DFT results

| Compound | Space group | System | Functional | Remark | Result | experiment |
|---|---|---|---|---|---|---|
| B2 NiHf | Pm-3m | - | r²SCAN | - | density of electronic states g(E) within roughly 0.2 eV on either side of the Fermi level 0.821 states/eV per atom; mean Fermi velocity ⟨v_F⟩ 5.035 10⁵ m/s; modulus of rigidity (Hill average) 42.40 GPa; polycrystalline Young's modulus (Hill) 117.0 GPa; C11 215.0 GPa; C12 136.0 GPa | - |
| La₄PtZn₂Pd | Pmm2 | - | GGA-PBEsol | - | density of electronic states g(E) within roughly 0.2 eV on either side of the Fermi level 1.021 states/eV per atom | - |
| Ti₄InCN₂ | P6̄m2 | - | r²SCAN | - | density of electronic states g(E) within roughly 0.2 eV on either side of the Fermi level 0.440 states/eV per atom | - |
| B₂Al₂NP₃ | P3m1 | +1% uniaxial deformation along [112̄0] | r2SCAN+D3(BJ) | - | density of electronic states g(E) within roughly 0.2 eV on either side of the Fermi level 0.035 states/eV per atom | - |
| 1T-TaS₂ | - | [112̄0] axis strained by +2%, remaining dimensions unchanged | OFR2 | - | density of electronic states g(E) within roughly 0.2 eV on either side of the Fermi level 0.556 states/eV per atom; mean Fermi velocity ⟨v_F⟩ 4.912 10⁵ m/s | - |
| V₂Rh₃ | Immm | - | DFT-LDA | - | density of electronic states g(E) within roughly 0.2 eV on either side of the Fermi level 1.089 states/eV per atom | - |
| KPdF6 | R-3m | -3.6% uniaxial strain along [1-100], other dimensions held | vdW-DF3-opt1 | - | density of electronic states g(E) within roughly 0.2 eV on either side of the Fermi level 1.035 states/eV per atom | - |
| Ti2TaV3C4 | P-3m1 | at 8 GPa | HSE | - | density of electronic states g(E) within roughly 0.2 eV on either side of the Fermi level 0.302 states/eV per atom; spin polarization near E_F 13.71 %; maximum site-projected spin moment 0.922 μ_B | - |
| NbMoCr3C2 | Cm | -1% uniaxial strain along [001] | GGA-PBEsol | doubtful: the average over energy may be far from the value at the Fermi level itself, and can even change the other way | density of electronic states g(E) within roughly 0.2 eV on either side of the Fermi level 0.637 states/eV per atom | - |
| La₅Ag₄Cd | P4/mmm | - | GGA-PBEsol | - | density of electronic states g(E) within roughly 0.2 eV on either side of the Fermi level 1.122 states/eV per atom | - |
| Sc₅Cu₄Al | P4/mmm | +3% uniaxial deformation along [100] | HISS | - | density of electronic states g(E) within roughly 0.2 eV on either side of the Fermi level 0.497 states/eV per atom | - |
| PdTi | Pm3̄m | at a pressure of 16 GPa | MS2 | - | density of electronic states g(E) within roughly 0.2 eV on either side of the Fermi level 1.300 states/eV per atom; mean Fermi velocity ⟨v_F⟩ 4.088 10⁵ m/s | - |
| WP | P6₃/mmc | - | mBEEF | - | density of electronic states g(E) within roughly 0.2 eV on either side of the Fermi level 0.688 states/eV per atom | - |
| HfGe₃ | Cmcm | - | r2SCAN+SOC | - | density of electronic states g(E) within roughly 0.2 eV on either side of the Fermi level 0.269 states/eV per atom | - |
| Co₂B | I4/mcm | [110] axis strained by +1%, remaining dimensions unchanged | HSE12s | doubtful: it relaxed to a cell whose proportions differ from the given one's by over 8% | density of electronic states g(E) within roughly 0.2 eV on either side of the Fermi level 0.292 states/eV per atom; spin polarization near E_F -55.05 %; maximum site-projected spin moment 2.339 μ_B; strain energy per atom 73.81 meV atom⁻¹; uniaxial stress (tension positive) -7.248 GPa | unstrained Co2B (tetragonal CuAl2-type, I4/mcm): ordered moment = 0.8 μB (for Co) |
| TiNb₃C₄ | Pmm2 | - | DFT-LDA | - | density of electronic states g(E) within roughly 0.2 eV on either side of the Fermi level 0.469 states/eV per atom | - |
| NiPtSi₂ | Pmc2₁ | - | rVV10 | - | density of electronic states g(E) within roughly 0.2 eV on either side of the Fermi level 0.263 states/eV per atom | - |
| Ru₂CoNi₂Al₃ | R3m | +1% uniaxial deformation along [11̄00] | r²SCAN | - | density of electronic states g(E) within roughly 0.2 eV on either side of the Fermi level 0.559 states/eV per atom; spin polarization near E_F -54.81 %; maximum site-projected spin moment 2.182 μ_B; strain energy per atom 0.958 meV atom⁻¹; uniaxial stress (tension positive) 2.460 GPa | - |
| InTe₂ | P3̄m1 | (101̄0) plane strained biaxially by +1% | HSEsol | - | density of electronic states g(E) within roughly 0.2 eV on either side of the Fermi level 0.516 states/eV per atom; mean Fermi velocity ⟨v_F⟩ 8.083 10⁵ m/s | - |
| RuIrO₄ | Cmmm | - | rSCAN | - | density of electronic states g(E) within roughly 0.2 eV on either side of the Fermi level 0.439 states/eV per atom | - |
| Hf3Nb3Pt2 | Pmm2 | -4.5% uniaxial strain along [010], other dimensions held | r2SCAN+SOC | - | density of electronic states g(E) within roughly 0.2 eV on either side of the Fermi level 0.559 states/eV per atom; strain energy per atom 43.92 meV atom⁻¹; uniaxial stress (tension positive) -18.09 GPa | - |
| CoNi₅ | Cmmm | - | GGA-PBEsol | - | density of electronic states g(E) within roughly 0.2 eV on either side of the Fermi level 1.373 states/eV per atom; spin polarization near E_F -77.44 %; maximum site-projected spin moment 1.713 μ_B; magnetocrystalline anisotropy energy E_MCA (positive favors an easy axis) 0.003 meV atom⁻¹; K_MCA (> 0 for an easy axis) 0.043 MJ/m³; orbital moment m_orb of the most strongly magnetic element 0.084 μ_B | - |
| ordered AlP₀.₂As₀.₈ | R3̄m | - | HSE | - | density of electronic states g(E) within roughly 0.2 eV on either side of the Fermi level 0.272 states/eV per atom | - |
| Co4N | Pm-3m | - | WC | - | density of electronic states g(E) within roughly 0.2 eV on either side of the Fermi level 1.341 states/eV per atom; spin polarization near E_F -79.56 %; maximum site-projected spin moment 1.907 μ_B | Co4N (Pm-3m): ordered moment = 1.48 μB (film, for Co, 300 K, XMCD) |